{"compound": "GeO₂", "space_group": "Ama2", "method": "mBJ", "onset of strong absorption (10 per μm) [eV]": 7.186, "reflectance at 589 nm [%]": 3.687, "refractive index at 589 nm": 1.475, "extinction coefficient at 589 nm": 0.000, "refractive index at 193 nm": 1.668, "extinction coefficient at 193 nm": 0.000, "observed": "GeO2 (amorphous): refractive index = 1.571"}
{"compound": "yttrium gallium oxide (Y₃GaO₆)", "space_group": "Cmc2₁", "system": "at p = 10 GPa", "method": "HSE", "onset of strong absorption (10 per μm) [eV]": 6.459, "reflectance at 589 nm [%]": 9.943, "refractive index at 589 nm": 1.921, "extinction coefficient at 589 nm": 0.000, "refractive index at 193 nm": 2.387, "extinction coefficient at 193 nm": 0.139}
{"compound": "scandium niobium fluoride (ScNbF₈)", "space_group": "Amm2", "method": "evGW0@r²SCAN", "onset of strong absorption (10 per μm) [eV]": 9.590, "reflectance at 589 nm [%]": 4.560, "refractive index at 589 nm": 1.543, "extinction coefficient at 589 nm": 0.000, "refractive index at 193 nm": 1.642, "extinction coefficient at 193 nm": 0.000}
{"compound": "YSeH", "space_group": "P6̄m2", "method": "GGA-PBEsol", "onset of strong absorption (10 per μm) [eV]": 2.853, "reflectance at 589 nm [%]": 31.06, "refractive index at 589 nm": 3.501, "extinction coefficient at 589 nm": 0.234, "refractive index at 193 nm": 1.790, "extinction coefficient at 193 nm": 2.300}
{"compound": "LuSiO", "space_group": "R3̄m", "method": "DFT-LDA", "onset of strong absorption (10 per μm) [eV]": 1.754, "reflectance at 589 nm [%]": 39.33, "refractive index at 589 nm": 4.078, "extinction coefficient at 589 nm": 1.049, "refractive index at 193 nm": 1.355, "extinction coefficient at 193 nm": 1.880}
{"compound": "Cu4TeSeS6", "space_group": "P1", "method": "r²SCAN", "onset of strong absorption (10 per μm) [eV]": 1.359, "reflectance at 589 nm [%]": 39.99, "refractive index at 589 nm": 3.793, "extinction coefficient at 589 nm": 1.520, "refractive index at 193 nm": 2.078, "extinction coefficient at 193 nm": 1.737}
{"compound": "Zn₈S₅Se₂Te", "space_group": "P3m1", "system": "ε_biax = +1.5% in the (0001) plane, all other strains zero", "method": "GGA-PBEsol", "onset of strong absorption (10 per μm) [eV]": 2.887, "reflectance at 589 nm [%]": 24.39, "refractive index at 589 nm": 2.942, "extinction coefficient at 589 nm": 0.159, "refractive index at 193 nm": 1.959, "extinction coefficient at 193 nm": 2.129}
{"compound": "Cu₂ZnGeS₄", "space_group": "Ama2", "method": "M06", "onset of strong absorption (10 per μm) [eV]": 3.027, "reflectance at 589 nm [%]": 21.94, "refractive index at 589 nm": 2.762, "extinction coefficient at 589 nm": 0.000, "refractive index at 193 nm": 2.696, "extinction coefficient at 193 nm": 1.277, "observed": "Cu2ZnGeS4 (I-4): refractive index = 2.65 (at 886 nm, variable-angle spectroscopic ellipsometry)"}
{"compound": "SnGe₃Se₃Te", "space_group": "Amm2", "system": "(100) plane strained biaxially by -1%", "method": "mBJ", "onset of strong absorption (10 per μm) [eV]": 1.003, "reflectance at 589 nm [%]": 65.51, "refractive index at 589 nm": 5.150, "extinction coefficient at 589 nm": 4.681, "refractive index at 193 nm": 1.296, "extinction coefficient at 193 nm": 1.857}
{"compound": "BeMg2SeTe2", "space_group": "Imm2", "system": "+2.4% biaxial strain in the (010) plane", "method": "HSEsol", "onset of strong absorption (10 per μm) [eV]": 4.152, "reflectance at 589 nm [%]": 17.91, "refractive index at 589 nm": 2.467, "extinction coefficient at 589 nm": 0.000, "refractive index at 193 nm": 2.142, "extinction coefficient at 193 nm": 2.439}
{"compound": "hexagonal SrNiO₃", "system": "at p = 9 GPa", "method": "evGW@r²SCAN", "onset of strong absorption (10 per μm) [eV]": 4.436, "reflectance at 589 nm [%]": 16.97, "refractive index at 589 nm": 2.401, "extinction coefficient at 589 nm": 0.000, "refractive index at 193 nm": 1.292, "extinction coefficient at 193 nm": 1.640}
{"compound": "Mg2CuGaSe4", "space_group": "I-4", "system": "at 4 GPa", "method": "GGA-PBEsol", "onset of strong absorption (10 per μm) [eV]": 2.302, "reflectance at 589 nm [%]": 26.41, "refractive index at 589 nm": 3.096, "extinction coefficient at 589 nm": 0.228, "refractive index at 193 nm": 2.238, "extinction coefficient at 193 nm": 2.203}
{"compound": "BiF3", "space_group": "Cmcm", "method": "HSE06+D3", "onset of strong absorption (10 per μm) [eV]": 6.870, "reflectance at 589 nm [%]": 7.487, "refractive index at 589 nm": 1.753, "extinction coefficient at 589 nm": 0.000, "refractive index at 193 nm": 2.266, "extinction coefficient at 193 nm": 0.006, "observed": "BiF3 (phase not stated): refractive index = 1.74 (at 589 nm)"}
{"compound": "Ca₂ZnO₂I₂", "space_group": "C2/m", "method": "r²SCAN", "onset of strong absorption (10 per μm) [eV]": 4.621, "reflectance at 589 nm [%]": 13.16, "refractive index at 589 nm": 2.139, "extinction coefficient at 589 nm": 0.000, "refractive index at 193 nm": 2.514, "extinction coefficient at 193 nm": 1.530}
{"compound": "Y6WO12", "space_group": "R-3", "system": "at 12 GPa", "method": "GGA-PBEsol", "onset of strong absorption (10 per μm) [eV]": 3.666, "reflectance at 589 nm [%]": 16.18, "refractive index at 589 nm": 2.346, "extinction coefficient at 589 nm": 0.000, "refractive index at 193 nm": 2.505, "extinction coefficient at 193 nm": 0.682}
{"compound": "double perovskite Sr₂AlTaO₆", "space_group": "Fm3̄m", "method": "DD-RSH-CAM", "onset of strong absorption (10 per μm) [eV]": 7.052, "reflectance at 589 nm [%]": 9.856, "refractive index at 589 nm": 1.915, "extinction coefficient at 589 nm": 0.000, "refractive index at 193 nm": 2.346, "extinction coefficient at 193 nm": 0.004}